Computed values

crystal & space group & system & expt. & theory & result \\
\hline
Fe2Ti2GeAs & Pmc2_1, orthorhombic & transition: Néel & - & PBE force theorem, mean field & Néel temperature in the mean-field approximation (force theorem) 759 K \\
SrRaI4 & P2_12_12_1, orthorhombic & - & - & HSEsol & computed band gap E_g 4.67 eV \\
melilite-type FeBa2Ge2O7 & - & - & - & r2SCAN+U & maximum altermagnetic spin splitting 0.00 eV; average altermagnetic spin splitting 0.000 eV; altermagnetic (AM) stabilisation energy ΔE = min(E_non-AM) − min(E_AM) 0.0 meV per magnetic atom \\
PbGeTe2 & R3m & - & - & GGA-PBE & net spin moment 0.00 μB per atom \\
TcCrLiO4 & Imm2, orthorhombic & - & - & r²SCAN & atomic volume 10.4 Å3/atom \\
Pb2TlBr5 & I4/mcm, tetragonal & - & - & r2SCAN with spin-orbit coupling & r2SCAN+SOC band gap 2.69 eV \\
NbInO3 & R3, rhombohedral & - & - & r²SCAN & atomic volume 15.0 Å3/atom \\
BiSrBaSbO6 & F-43m, cubic & - & - & HSE & computed band gap E_g 2.75 eV \\
TmSI & Pmmn & - & - & GGA-PBE & volumetric mass density 4.83 g cm⁻³; formation energy with respect to competing phases -30 meV per atom \\
Na2Po & Fm-3m, cubic & - & - & r2SCAN+rVV10 & atomic volume 34.0 Å3/atom \\
CsYZnSe3 & Cmcm & - & band gap = 2.29 eV ((001) face, optical) & G0W0@r2SCAN & lowest direct QP gap from one-shot GW starting from r2SCAN 3.81 eV; E_g,dir − E_g (G0W0 on r2SCAN) 0.02 eV \\
CuPN2 & I-42d, tetragonal & - & - & PBEsol, at 300 K with vibrations & finite-temperature volume V at 300 K (DFT-PBEsol, vibrations included) 9.58 Å3/atom \\
Cu2SiH2S4 & C2 & - & - & HSEsol & atomic volume 15.5 Å3/atom \\
CrB-type NbB & - & - & density = 7.5 g/cm³ & BEEF-vdW & volumetric mass density 7.50 g cm⁻³; total DOS at the Fermi energy 0.25 per eV per atom \\
Mn2CO6Se & Pmc2_1, orthorhombic & - & - & r2SCAN+U & volumetric mass density 4.25 g cm⁻³; formation energy with respect to competing phases 44 meV per atom \\
Ag4KF3 & P-3m1, trigonal & - & - & r²SCAN & E_form -1.31 eV/atom \\
CoHfH3 & Cmcm, orthorhombic & - & - & r²SCAN & E_form -0.40 eV/atom \\
Ti4ZrHf & P6/mmm, hexagonal & - & - & r²SCAN & E_form 0.03 eV/atom \\
SnRa2Br3Cl3 & P31m, trigonal & - & - & HSEsol & E_form -2.02 eV/atom \\
Ta4C3N & P6_3/mmc, hexagonal & - & - & r²SCAN & E_form -0.79 eV/atom \\
C5H6S2Cl2 & P2_1/m, monoclinic & - & - & r2SCAN+D4 & computed band gap E_g 2.39 eV \\
Co3Cu3O8 & P-4m2, tetragonal & - & - & r²SCAN & atomic volume 9.6 Å3/atom \\
FeAgOF2 & Ima2, orthorhombic & - & - & r2SCAN+U & E_form -1.72 eV/atom \\
AlB2-type GdB2 & - & - & - & r²SCAN & shear modulus G 121.6 GPa; E 287 GPa \\